Simulation summary

Hf2Zr3N5 (space group I4/mmm) by SevenNet-0 (machine-learned potential) -> formation energy from the elements -1.74 eV/atom
Ca5O4Se (space group C2/m) by GW (G0W0 from r2SCAN) -> calculated Eg^dir 3.570 eV
MgPbHg6Se8 (space group Pm), keeping the CdPbHg6Se8 lattice by HSE06 -> calculated Eg^dir 1.183 eV, median ħω of optical transitions 4.163 eV
CaScS2 (space group R-3m) by r²SCAN -> bulk modulus B0 82 GPa
SrCaFeH6 (space group F-43m) by PBEsol (remark: doubtful) -> total (electronic + ionic) dielectric constant 11.8
Au6ZnGa (space group Cmmm), sheared by +2.25% between the [010] and [100] axes by PBEsol -> DOS within ~0.2 eV of EF 0.288 states/eV per atom, strain energy Es 1.220 meV/atom, shear stress component 1.004 GPa
L12 UTl3 by r²SCAN -> V/N 26.9 Å³/atom [experimental value: volume = 25.76 Å³/atom (diffraction)]
CsAl5S8 (space group C2/m) by HSE06 -> calculated band gap Eg 2.96 eV
Ca2CoNi3P4 (space group P-4m2) by PET-OMat-S (machine-learned potential) -> isotropic shear modulus μ (Hill approximation) 57.42 GPa, modulus of elasticity (Hill average) 148.4 GPa, elastic modulus C11 185.3 GPa, elastic modulus C12 78.58 GPa, elastic modulus C13 85.89 GPa, elastic modulus C33 201.3 GPa
WTiMo2Te8 (space group Imm2), -1.2% uniaxial strain along [010] by r2SCAN+rVV10 -> maximum distance from Mo to its first-shell neighbors 2.736 Å, ⟨ε⊥⟩ 0.131 %
TiZrVTe6 (space group Cm) by r2SCAN+rVV10 -> unit-cell parameter a 14.87 Å, unit cell dimension b 3.813 Å, c lattice constant 9.441 Å, density ρ 6.266 g/cm3, nearest-neighbor distance averaged over all atoms 2.778 Å, β angle of the conventional unit cell 108.9 deg
Cd5HgS5Se (space group Cm) by r²SCAN -> V/N 26.1 Å³/atom
BaScCuSe3 (space group Cmcm), +3% uniaxial strain along [100] by r²SCAN -> maximum distance from Sc to its first-shell neighbors 2.798 Å, ⟨ε⊥⟩ -0.740 %
ordered La2Ni3PtSi0.5Ge3.5 (space group I-42m) by r2SCAN+rVV10 -> DOS within ~0.4 eV of EF 0.565 states/eV per atom
V2Pt3 (space group Immm), at 4.5 GPa by PBEsol+DMFT -> largest paramagnetic-state d-shell local moment at long times 0.366 μB, max. d-shell μ_inst 1.933 μB, quasiparticle mass enhancement 1/Z 1.332
AgCuSn (space group I4/mmm) by LDA -> V/N 17.4 Å³/atom
MnFe3Si4 (space group R3) by MACE-MPA-0 (machine-learned potential) -> formation energy from the elements -0.50 eV/atom
C6H8N8S8 (space group C2/m), at 3 GPa by rVV10 -> DOS within ~0.4 eV of EF 0.125 states/eV per atom
V2TiSi2C5 (space group P3m1), +1% biaxial strain in the (0001) plane, other dimensions held by LDA -> calculated band gap Eg 0.00 eV
silicon(IV) oxide (space group Ama2), at 12 GPa by non-SCC DFTB (tight binding) -> V/N 10.6 Å³/atom [experimental value: SiO2 (P3221) at ambient pressure: volume = 12.55 Å³/atom (diffraction)]
Ti2ZrMoS8 (space group P2/m), ε = -2.25% along [100], all other strain components zero by HSE12 -> net magnetic moment μ 0.17 Bohr magnetons per atom
dicobalt boride (space group Pnma) by PBEsol+DMFT -> largest paramagnetic-state d-shell local moment at long times 0.397 μB, max. d-shell μ_inst 1.495 μB, quasiparticle mass enhancement 1/Z 1.609
ZrSSe (space group Pmn2_1) by rVV10 -> formation energy from the elements -1.50 eV/atom
Ta3W3Ti2 (space group Immm), at 4 GPa by PBEsol -> DOS within ~0.2 eV of EF 1.064 states/eV per atom
Rb2TiWN4 (space group I-4), keeping the K2TiWN4 lattice by PBEsol0+SOC -> calculated band gap Eg 3.56 eV
Co3Cu5 (space group P4mm) by rev-vdW-DF2 -> DOS within ~0.2 eV of EF 0.769 states/eV per atom, spin polarization P close to the Fermi level -56.64 %, maximum local spin moment 1.560 μB
ordered Ba0.5Sr0.5Te (space group P4/mmm) by HSE06 -> V/N 40.8 Å³/atom
CdHg2S2Se (space group R3m), -1.5% equibiaxial strain in (0001) by PET-OMAD-S (machine-learned potential) -> V/N 25.8 Å³/atom
Hf3Te2Se (space group R32) by HSE06 -> V/N 21.7 Å³/atom
BaCrF6 (space group Fm-3m), parallel spins by HSE06 (remark: doubtful: the run may have ended in a false, metastable or unconverged electronic or spin state) -> DOS within ~0.4 eV of EF 0.348 states/eV per atom, spin polarization P close to the Fermi level 100 %, maximum local spin moment 1.708 μB
Fe2Co3Ga (space group P-3m1) by LDA -> net magnetic moment μ 1.53 Bohr magnetons per atom
NaAlTiSe4 (space group I-4) by SCAN -> calculated Eg^dir 1.882 eV